MgPtPd2 (space group P4/mmm) was studied in SCAN, where its electronic DOS in a window of about ±0.2 eV centered on the Fermi energy equals 0.910 states/eV per atom.
Measurements on Au (Fm-3m) find a plasma energy of 9.03 eV. Within DFT (PBEsol), gold (space group Im-3m) is found to have an electronic DOS in a window of about ±0.2 eV centered on the Fermi energy of 0.278 states/eV per atom, an average Fermi velocity of 14.07 10⁵ m/s, an intraband plasma frequency ωp (isotropic average) of 9.229 eV and a ρ0λ averaged over transport directions of 8.161 10⁻¹⁶ Ω m².
Within r2SCAN meta-GGA, Hf4N (space group Cmmm) is found to have an electronic DOS in a window of about ±0.2 eV centered on the Fermi energy of 0.386 states/eV per atom, an intraband plasma frequency ωp (isotropic average) of 2.737 eV and a ρ0λ averaged over transport directions of 27.05 10⁻¹⁶ Ω m².
Sr2Ru4Ge2AsP (space group Amm2) (+2% biaxial strain in the (100) plane, other dimensions held) was studied in r2SCAN+rVV10 (remark: doubtful), where its electronic DOS in a window of about ±0.2 eV centered on the Fermi energy equals 0.434 states/eV per atom.
Ti2InN (space group R-3m) was studied in HSE06 hybrid DFT, where its electronic DOS in a window of about ±0.2 eV centered on the Fermi energy equals 0.366 states/eV per atom and its average Fermi velocity equals 3.410 10⁵ m/s.
BaScIn2 (space group P4/mmm) was studied in AM05, where its electronic DOS in a window of about ±0.2 eV centered on the Fermi energy equals 0.763 states/eV per atom and its average Fermi velocity equals 3.818 10⁵ m/s.
Within r2SCAN+rVV10, W2TiSe4Te2 (space group P3m1) is found to have an electronic DOS in a window of about ±0.2 eV centered on the Fermi energy of 0.299 states/eV per atom.
As measured, unstrained CoNi3 (Fm-3m) has an ordered moment of 1.9 μB (for Co, neutron diffraction). CoNi3 (space group R-3m) (+2.4% biaxial strain in the (0001) plane) was studied in DFT-LDA, where its electronic DOS in a window of about ±0.2 eV centered on the Fermi energy equals 1.391 states/eV per atom, its average Fermi velocity equals 2.618 10⁵ m/s, its spin polarisation in the vicinity of the Fermi level equals -74.65 % and its largest atomic spin magnetic moment equals 1.646 μ_B.
Within WC, VNi3 (space group I4/mmm) (on the lattice of TaNi3) (remark: doubtful: the average over energy may be far from the value at the Fermi level itself, and can even change the other way) is found to have an electronic DOS in a window of about ±0.2 eV centered on the Fermi energy of 0.773 states/eV per atom.
Within r2SCAN meta-GGA, Pd4Se (space group P-42_1c) (-1% biaxial strain in the (001) plane) is found to have an electronic DOS in a window of about ±0.2 eV centered on the Fermi energy of 0.456 states/eV per atom, a strain energy per atom of 1.361 meV per atom and an average in-plane stress (tensile positive) of -1.332 GPa.
ZrHfS3Te (space group P3m1) (-0.5% biaxial strain in the (0001) plane) was studied in rVV10, where its electronic DOS in a window of about ±0.2 eV centered on the Fermi energy equals 0.267 states/eV per atom, its strain energy per atom equals 0.471 meV per atom and its average in-plane stress (tensile positive) equals -0.543 GPa.
When FePd3 (AuCu3 type, Pm-3m) at ambient pressure is measured, the ordered moment is 2.73 μB (for Fe, literature value, atomic order possibly incomplete). L12 FePd3 (space group Pm-3m) (at 10 GPa) was studied in rev-vdW-DF2, where its electronic DOS in a window of about ±0.2 eV centered on the Fermi energy equals 1.026 states/eV per atom, its average Fermi velocity equals 2.809 10⁵ m/s, its spin polarisation in the vicinity of the Fermi level equals -53.61 % and its largest atomic spin magnetic moment equals 3.187 μ_B.
Within r2SCAN meta-GGA, Ti2PtSSe5 (space group P3m1) (at 4 GPa) is found to have an electronic DOS in a window of about ±0.2 eV centered on the Fermi energy of 0.224 states/eV per atom.
When Sr2Cr3As2O2 (I4/mmm) is measured, the ordered moment is 3.34 μB (for Cr, neutron powder diffraction). Sr2Cr3As2O2 (space group I-4m2) was studied in mBEEF, where its electronic DOS in a window of about ±0.2 eV centered on the Fermi energy equals 0.340 states/eV per atom, its spin polarisation in the vicinity of the Fermi level equals 18.39 % and its largest atomic spin magnetic moment equals 3.540 μ_B.
Within DFT-LDA, iron tetranitride (space group P-1) (-3% biaxial strain in the (001) plane, other dimensions held) is found to have an electronic DOS in a window of about ±0.2 eV centered on the Fermi energy of 0.345 states/eV per atom, a spin polarisation in the vicinity of the Fermi level of -38.71 % and a largest atomic spin magnetic moment of 0.136 μ_B.
WAl (space group Fd-3m) was studied in DFT-LDA, where its electronic DOS in a window of about ±0.2 eV centered on the Fermi energy equals 0.255 states/eV per atom and its average Fermi velocity equals 4.226 10⁵ m/s.